Mg substituting for Ti in tetragonal barium metatitanate (x_Mg = 12.5%) was studied in DD-r2SCANH, where its computed maximum bandgap in the neighbourhood of the Fermi energy equals 3.412 eV and its computed energy gap between occupied and unoccupied states equals 0.000 eV. As measured, undoped BaTiO3 (P4mm) has a band gap of 3.4 eV (bulk).

The (110) face of Mo6NbTaTi (space group No. 42) (film 8.6 angstroms in thickness) was studied in optB88-vdW (remark: doubtful: it includes the strain energy of another functional's geometry), where its surface formation energy equals 3.0 J/m2.

The (110) face of In4ZrSc5 (space group No. 123) (film 9.3 angstroms in thickness) was studied in optB88-vdW, where its work function φ equals 3.9 eV.

Within r2SCAN meta-GGA, the (110) surface of Pd3Te2 (space group Cmcm) (7.4 Å film) is found to have a DOS near EF (about ±0.2 eV) of 0.391 states/eV per atom.

Within DFT (PBEsol), the (100) face of AlAu (space group No. 62) (film 12.4 angstroms in thickness) is found to have a surface formation energy of 1.3 J/m2.

A (100) film of InZrSc (approximately 8 Å thick, with Pb on the outermost In sites) was studied in HISS+SOC (remark: doubtful), where its DOS near EF (about ±0.2 eV) equals 0.717 states/eV per atom.

The neutral Ca vacancy in AlGa3Ca (space group No. 107) (pure-element reservoirs, 25-atom supercell) was studied in SCAN (remark: doubtful: it includes the strain energy of another functional's geometry), where its defect formation energy equals 2.6 eV.

Within r2SCAN+rVV10, In substituting for Co (site 2 of 2) in Co2B2O5 (space group P-1) (1 in 8) (remark: doubtful) is found to have a computed maximum bandgap in the neighbourhood of the Fermi energy of 0.655 eV.

Within DFT (PBEsol), the (11-20) face of Ga4NP2Sb (space group No. 156) (film 9.5 angstroms in thickness) is found to have a conduction band minimum below the vacuum level of 4.0 eV.

The neutral Ga vacancy in GaTi3N2 (space group No. 194) (48-atom supercell) was studied in r2SCAN meta-GGA, where its average outward displacement of the defect's nearest neighbors equals -0.014 Å and its max. displacement of host atoms equals 0.069 Å.

Within DFT (PBEsol), the (010) face of tellurium (Te) (space group No. 19) (film 4.2 angstroms in thickness) is found to have a computed smallest direct gap of 0.890 eV. In experiments on bulk Te (P3221), the band gap is 0.33 eV.

Within HSE06 hybrid DFT, the (100) face of InPd2Gd2 (space group No. 127) (film 3.8 angstroms in thickness) is found to have a DOS spin polarization near EF of 6.54 % and a largest local magnetic moment (spin contribution) of 7.123 μB.

Within HSEsol, lithium aluminum disulfide (LiAlS2) (space group No. 122) is found to have an average volume per atom of 19 Å3/atom.

Zn2RhTi3 (space group No. 99) was studied in BLYP, where its DOS near EF (about ±0.2 eV) equals 0.731 states/eV per atom.

Within r2SCAN meta-GGA, NiPt3Ca2Ge4 (space group No. 21) is found to have an a of 5.983 Å, a length of lattice vector b of 5.992 Å and a c-axis length of 10.18 Å.

Within r2SCAN meta-GGA, Hg2Zn3CdS2Se4 (space group P1) is found to have an average volume per atom of 25 Å3/atom.

Within HSE06 hybrid DFT, Cr3Mo4 (space group No. 139) is found to have a DOS near EF (about ±0.4 eV) of 0.501 states/eV per atom.

Within r2SCAN meta-GGA, AlGaZr4 (space group No. 124) is found to have a DOS near EF (about ±0.4 eV) of 1.050 states/eV per atom.

Within HSE06 hybrid DFT, the (11-20) surface of Hf4AuSnN2 (space group P-6m2) (8.1 Å film) is found to have a computed bandgap of 0.0 eV.

Within PET-OMat-S+D3(BJ) (machine-learned potential), Cd2Zn3S3Se2 (space group R3m) is found to have an average volume per atom of 23 Å3/atom.

Na4K2RbCsSe4 (space group No. 107) was studied in rSCAN, where its hole effective mass (harmonic mean over directions) equals 1.315 m_e.

The (110) surface of Ag5Te2Se (space group C2/c) (8.7 Å film) was studied in HSE03, where its computed smallest direct gap equals 0.159 eV.

Within HSE06 hybrid DFT, Na substituting for Li in IrScLiSb (space group No. 216) (x_Na = 12.5%) is found to have a computed maximum bandgap in the neighbourhood of the Fermi energy of 1.376 eV and a computed energy gap between occupied and unoccupied states of 1.376 eV.

Within Stillinger-Weber (force field), Zn2Cd3Se3S2 (space group No. 8) is found to have a Hill shear modulus of 34.52 GPa, a Young's modulus E in the Hill approximation of 87.92 GPa, a highest Gamma-point phonon wavenumber of the calculated cell of 426.5 1/cm, a Hill-averaged Poisson ratio of 0.274, a speed of sound (longitudinal, polycrystalline) of 4.605 km s⁻¹ and a polycrystalline transverse sound velocity of 2.571 km s⁻¹.

Ag substituting for Ga in wolframite-type GaTaO4 (space group P2/c) (1 in 4) was studied in r2SCAN+D3(BJ), where its net μ_spin per cell equals 2 μB and its largest local magnetic moment (spin contribution) equals 0.825 μB.

CuNiMg2 (space group No. 225) was studied in optB88-vdW, where its DOS near EF (about ±0.4 eV) equals 0.433 states/eV per atom.

The (110) surface of Ni8P (space group I4/mmm) (10.3 Å film) was studied in DFT (PBEsol), where its surface formation energy equals 2.7 J/m2.

The (110) surface of Ru2AuAl3 (space group P4/mmm) (10.9 Å film) was studied in DFT-LDA, where its DOS near EF (about ±0.2 eV) equals 0.348 states/eV per atom.

K3H2GeNO3 (space group No. 2) was studied in r2SCAN meta-GGA, where its computed maximum bandgap in the neighbourhood of the Fermi energy equals 3.971 eV and its computed energy gap between occupied and unoccupied states equals 3.971 eV.

Within HISS+SOC, a sheet of ZrHf3Se6Te2 (space group No. 8) (layer count 2) is found to have a computed smallest direct gap of 0.613 eV.

The (100) face of AuPdLaGe2 (space group No. 129) (film 6.6 angstroms in thickness) was studied in N12 (remark: doubtful: it includes the strain energy of another functional's geometry), where its surface formation energy equals 1.2 J/m2.

Within HSE06 hybrid DFT, a neutral Pd antisite on the Mg site in Pd6ScMg (space group No. 123) (pure-element reservoirs, 32-atom supercell) (remark: doubtful: it includes the strain energy of another functional's geometry) is found to have a defect formation energy of 2.1 eV.